TaMoSi3C5 [R3m, no. 160] by r2SCAN → enthalpy of formation 0.03 eV/atom
BaAl2O4 [P6322, no. 182], +2.4% uniaxial strain along [0001] by MS2 → computed E_gap 4.35 eV; vs lab value: BaAl2O4 (P63): optical gap = 6.5 eV (roughly, at 10 K, by ultraviolet excitation spectroscopy, on a powder)
LaCoIn6 [P4/mmm] by PBEsol → mean atomic volume 23.5 Å3/atom
Ta2Mn3Al [P4/mmm, no. 123] by r2SCAN → DOS within ~0.2 eV of EF 0.814 states/eV per atom, spin polarization near the Fermi level 12.87 %, largest local magnetic moment (spin contribution) 2.709 μ_B
Ta2WAl [P4/mmm, no. 123] by PBEsol → lowest zone-center optical phonon frequency (negative if imaginary) 119.1 1/cm
Ba4PtP [P2/m] by PBEsol → enthalpy of formation -0.69 eV/atom
BeP2 [P21/c, no. 14] by r2SCAN → computed E_gap 1.26 eV
Al4B2As5Sb [P3m1, no. 156] by SevenNet-0 (machine-learned potential) → VRH shear modulus G 28.06 GPa, isotropic Young's modulus in the Voigt–Reuss–Hill (VRH) scheme 74.13 GPa, elastic stiffness constant C11 99.64 GPa, elastic stiffness constant C12 44.38 GPa, elastic stiffness constant C13 47.16 GPa, elastic stiffness constant C33 157.3 GPa
α-PbO [P4/nmm] by rVV10 → mean atomic volume 20.8 Å3/atom; vs lab value: volume = 19.64 Å³/atom (diffraction)
SrCa2Te3 [P-3m1, no. 164] by r2SCAN → enthalpy of formation -1.96 eV/atom
LT-TiPtGe, +2.4% shear strain between [001] and [110] by SCAN+rVV10 (remark: doubtful) → electron effective mass 0.58 m_e
Li7BiO6 [R3], on the lattice of Li7NbO6 by mBJ (remark: doubtful) → harmonic mean of the directional hole effective masses 3.140 m_e
In2Ge2S7 [Fd-3m], at 8 GPa by HSE06 → computed E_gap 0.00 eV
Ac2HfN2Te2 [I4/mmm, no. 139] by revTPSS → computed Eg^dir 0.746 eV
D019 V3Sn, -1.5% biaxial strain in the (0001) plane, other dimensions held by PBEsol → DOS within ~0.2 eV of EF 1.377 states/eV per atom, E_strain 8.195 meV per atom, average in-plane stress (tensile positive) -5.768 GPa
VSnS2Se2 [P-3m1] by r2SCAN+rVV10 → enthalpy of formation -0.68 eV/atom
In2Al2STe3 [P3m1, no. 156], +2% biaxial strain in the (0001) plane by HSE06+D3 → electron effective mass 0.20 m_e
MgAl2SiO6 [P-3m1] by r2SCAN+D3(BJ) → mass density 3.383 g/cc, average nearest-neighbor distance 1.791 Å, cell parameter a 2.886 Å, c 13.77 Å, average nearest-neighbor distance at the 6-coordinate Si site 1.866 Å
Ni2GeO4 [Fd-3m], at 7.5 GPa by PBEsol → net spin moment 0.57 μB per atom
Zr3Ti3Pb2 [P-6m2, no. 187] by MACE-MPA-0 (machine-learned potential) (remark: without LO-TO splitting) → maximum zone-center phonon frequency (no LO-TO splitting) 153 1/cm
Y2H2BrI3 [P3m1, no. 156], P3m1 order with 20% unlike pairs by HSE06+D3 → mean atomic volume 25.9 Å3/atom
Ga2B2NAs3 [Amm2, no. 38] by HSE06 → DOS within ~0.2 eV of EF 0.059 states/eV per atom
Pd2CuSn [P4/mmm], on the lattice of Pd2AgSn by MACE-MPA-0 (machine-learned potential) (remark: without LO-TO splitting) → maximum zone-center phonon frequency (no LO-TO splitting) 154 1/cm
Pd3Ni2GeSi4 [Amm2] by SevenNet-0 (machine-learned potential) (remark: doubtful: it relaxed to a cell whose proportions differ from the given one's by over 8%; without LO-TO splitting) → maximum zone-center phonon frequency (no LO-TO splitting) 417 1/cm